DFT results

crystal & symmetry & case & theory & remark & volume per atom [Å³/atom] & measured \\
\hline
β-Mn2V2O7 & C2/m, No. 12 & +2% biaxial strain parallel to (100) & PBE+U & - & 13.5 & unstrained Mn2V2O7 (C2/m): volume = 12.85 Å³/atom (diffraction) \\
orthorhombic CuCr2O4 & Imma, No. 74 & - & PET-OMat-S (machine-learned potential) & doubtful & 10.8 & CuCr2O4 (I41/amd): volume = 10.13 Å³/atom (295 K, diffraction) \\
rhombohedral Ca4PdO6 & R-3c, No. 167 & -2.4% biaxial strain parallel to (0001) & LAK & - & 12.6 & - \\
tetragonal AgGaSn & I4mm, No. 107 & - & MACE-MPA-0 (machine-learned potential) & - & 21.6 & - \\
orthorhombic InB5N4P2 & Amm2, No. 38 & - & GFN1-xTB (tight binding) & - & 13.6 & - \\
trigonal TaMoSe2Te2 & P3m1, No. 156 & - & PBE+D3(BJ) & - & 22.8 & - \\
trigonal NbMoCN & P3m1, No. 156 & - & PBE & - & 10.8 & - \\
rhombohedral BiFe2AlO6 & R3, No. 146 & -4.5% biaxial strain parallel to (0001) & PBE & - & 10.9 & - \\
Al2O3 & R-3 & -0.8% biaxial strain in the (0001) plane & PET-OMat-S+D3(BJ) (machine-learned potential) & - & 8.9 & unstrained Al2O3 (R-3c): volume = 8.50 Å³/atom (diffraction) \\
double perovskite Ba2FeMoO6 & Fm-3m, No. 225 & pressure: 3 GPa & PBE & - & 13.2 & Ba2FeMoO6 (Fm-3m) at ambient pressure: volume = 13.13 Å³/atom (diffraction) \\
GdRh3B & Pm-3m & - & PBEsol & - & 14.4 & volume = 14.64 Å³/atom (diffraction) \\
orthorhombic ordered Zr0.25Hf0.75O2 & C222, No. 21 & - & MACE-MPA-0 (machine-learned potential) & - & 14.4 & - \\
β-GaS & P63/mmc, No. 194 & initial space group P63/mmc & PBE+D3(BJ) & - & 21.8 & volume = 21.57 Å³/atom (diffraction) \\
tetragonal ordered In0.25Ga0.25Al0.5N & P-42m, No. 111 & uniaxial strain ε = -1% along [100] & PBE & - & 12.1 & - \\
ZrTiN2 & P4/mmm & - & PBEsol & - & 10.7 & - \\
trigonal PbSi7C8 & P3m1, No. 156 & pressure: 12 GPa & GFN1-xTB (tight binding) & - & 11.3 & - \\
trigonal NiAg2In & P3m1, No. 156 & - & PBEsol & - & 16.4 & - \\
tetragonal LaOCl & - & -3% biaxial strain parallel to (001) & AM05 & - & 18.7 & unstrained LaOCl (P4/nmm): volume = 19.46 Å³/atom (diffraction) \\
orthorhombic TiMo2CrB4 & Amm2, No. 38 & +1% biaxial strain parallel to (100) & PBE & - & 10.0 & - \\
orthorhombic ZnGeN2 & - & - & PBEsol & - & 11.4 & volume = 11.40 Å³/atom (diffraction) \\
monoclinic ordered Hf0.5Ti0.5O2 & Cm, No. 8 & +1% biaxial strain parallel to (010) & MACE-MPA-0 (machine-learned potential) & - & 13.8 & - \\
spinel ZnCr2S4 & - & - & PBEsol & - & 17.2 & volume = 17.72 Å³/atom (diffraction) \\
cubic perovskite AgMgF3 & Pm-3m & - & LDA & - & 11.3 & - \\
Nb4AlC3 MAX phase & - & - & PBEsol & - & 12.7 & - \\